Formula & Symmetry & System & Theory & Remark & Result & experiment \\
\hline
Al$_2$InScO$_6$ & R3 & (0001) in-plane biaxial strain of -2% & DFT-PBEsol & - & atomic volume 9.7 Å3/atom & - \\
ScCo2 & Fd-3m & - & PET-OMat-S (machine-learned potential) & - & atomic volume 13.6 Å3/atom & volume = 13.63 Å³/atom (diffraction) \\
Sn2GeSi2 & R3m & -2% biaxial strain in the (0001) plane & DFT (LDA) & - & density of states N(E) averaged over approximately E$_F$ ± 0.2 eV 0.040 states/eV per atom; strain energy 10.20 meV/atom; mean in-plane stress (negative in compression) -3.340 GPa & - \\
15R-SiC & - & - & DFT-r2SCAN & - & calculated smallest valence-to-conduction band gap at the same k-point 3.693 eV & SiC (3C, F-43m): smallest direct gap = 6.0 eV (298 K) \\
GeSe$_2$ & P-3m1 & - & rev-vdW-DF2 & without LO-TO splitting & highest-frequency Γ mode without LO–TO splitting 264 1/cm & - \\
ZnO & P42/mnm & - & DFT-PBEsol & - & bulk modulus B 133 GPa & ZnO (P63mc): bulk modulus = 143 GPa \\
GeY$_2$Sb$_2$Te$_7$ & P3m1 & - & HSE06@PBE & - & calculated smallest valence-to-conduction band gap at the same k-point 0.840 eV & - \\
SnHfO$_4$ & P4/mmm & - & DFT-PBEsol & - & effective mass of electrons 0.22 m_e & - \\
MoW$_3$S$_5$Se$_3$ & Pm & - & MACE-MPA-0 (machine-learned potential) & doubtful: it includes the strain energy of another functional's geometry & E$_f$ -0.70 eV per atom & - \\
tetragonal InLiO$_2$ & - & - & PET-OMAD-S (machine-learned potential) & - & atomic volume 10.9 Å3/atom & - \\
Mo$_3$WS$_2$Se$_6$ & Cm & (100) in-plane biaxial strain of -1.5% & GFN1-xTB (tight binding) & doubtful: it relaxed to a cell whose proportions differ from the given one's by over 8% & calculated smallest valence-to-conduction band gap at the same k-point 1.337 eV & - \\
Al$_3$PAs$_2$ & Imm2 & - & GFN1-xTB (tight binding) & - & atomic volume 21.5 Å3/atom & - \\
HgCd$_4$Te$_5$ & R3m & - & Stillinger-Weber (force field) & - & elastic constant C$_{44}$ 16.98 GPa & - \\
SnMg$_2$SiO$_6$ & Cm & - & DFT (LDA) & doubtful: it includes the strain energy of another functional's geometry & E$_f$ -2.61 eV per atom & - \\
W$_2$NbTa & Pmmm & - & DFT-PBEsol & - & frequency of the lowest Γ-point optical mode (negative values denote imaginary frequencies) 146.1 1/cm & - \\
t-ZrO$_2$ & - & (001) in-plane biaxial strain of +3.6% & vdW-DF & without LO-TO splitting & highest-frequency Γ mode without LO–TO splitting 581 1/cm & unstrained ZrO2 (tetragonal, P42/nmc): highest zone-centre phonon = 648 cm⁻¹ (powder, Raman spectroscopy) \\
Ni$_6$ZrSi$_6$ & P6/mmm & +1.5% axial strain in the [0001] direction & DFT-r2SCAN & - & cell length a 4.895 Å; c-axis length 7.636 Å; theoretical density 6.413 g/cm^3; mean nearest-neighbour (NN) spacing 2.389 Å; minimum distance from Zr to its nearest neighbors 2.634 Å; longest center-to-vertex distance in the Zr coordination polyhedron 3.112 Å & - \\
Cd$_2$Rh & P4/mmm & - & DFT-PBEsol & - & cell length a 4.517 Å; c-axis length 2.999 Å; theoretical density 8.897 g/cm^3; mean nearest-neighbour (NN) spacing 2.711 Å; minimum distance from Cd to its nearest neighbors 2.711 Å; longest center-to-vertex distance in the Cd coordination polyhedron 3.194 Å & - \\
Ta$_3$Hf$_4$ & Imm2 & - & PET-OMat-S (machine-learned potential) & - & atomic volume 20.6 Å3/atom & - \\
ZnMgO$_2$ & Cm & (001) in-plane biaxial strain of +1.5% & PBE+D3(BJ) & - & effective mass of electrons 0.26 m_e & - \\
MoZrCN & R3m & - & SevenNet-0 (machine-learned potential) & without LO-TO splitting & highest-frequency Γ mode without LO–TO splitting 536 1/cm & - \\
BP & R-3m & - & PET-MAD-S 1.6+D3(BJ) (machine-learned potential) & - & atomic volume 11.5 Å3/atom & BP (F-43m): volume = 11.77 Å³/atom (diffraction) \\
Sc$_2$YN$_3$ & Immm & 6 GPa & DFT (LDA) & - & calculated band-gap energy 0.00 eV & - \\
Mn$_2$Sr$_3$O$_5$ & Immm & - & PBE+U & - & E$_f$ -2.54 eV per atom & - \\
AlGaO$_3$ & R3c & -3% axial strain in the [0001] direction & DFT-PBEsol & - & strain energy 8.922 meV/atom; applied uniaxial stress (σ > 0 for tension) -9.993 GPa & - \\
Ge$_3$N$_4$ & I-43d & - & DFT-PBEsol & - & calculated band-gap energy 1.89 eV & - \\
VF$_2$Cl & P4/mmm & (110) in-plane biaxial strain of +1.5% & PET-OMat-S (machine-learned potential) & - & strain energy 2.928 meV/atom; mean in-plane stress (negative in compression) 1.687 GPa & - \\
Hg$_2$STe & R3m & lattice parameters set to Cd$_2$STe values & MACE-MPA-0 (machine-learned potential) & - & bulk modulus B 43 GPa & - \\
Zn$_3$CdSe$_4$ & P-43m & (001) in-plane biaxial strain of -0.8% & HSE06@PBE & - & calculated band-gap energy 2.03 eV & Zn3CdSe4 (alloy, F-43m): band gap = 2.46 eV (film, 15 K, photoluminescence) \\
h-BN & - & - & PET-OMAD-S (machine-learned potential) & doubtful: it includes the strain energy of another functional's geometry & E$_f$ -1.35 eV per atom & formation enthalpy = -254.4 kJ/mol (hexagonal, 298 K) \\
YScO$_3$ & P6$_3$/mmc & - & DFT-PBE & - & atomic volume 14.3 Å3/atom & - \\
BiBa2NbO6 & P4/mmm & - & DFT-PBE & - & theoretical density 6.897 g/cm^3; mean nearest-neighbour (NN) spacing 2.268 Å; cell length a 4.328 Å; c-axis length 8.645 Å; average Bi-site bond length (4 nearest neighbors) 2.164 Å & - \\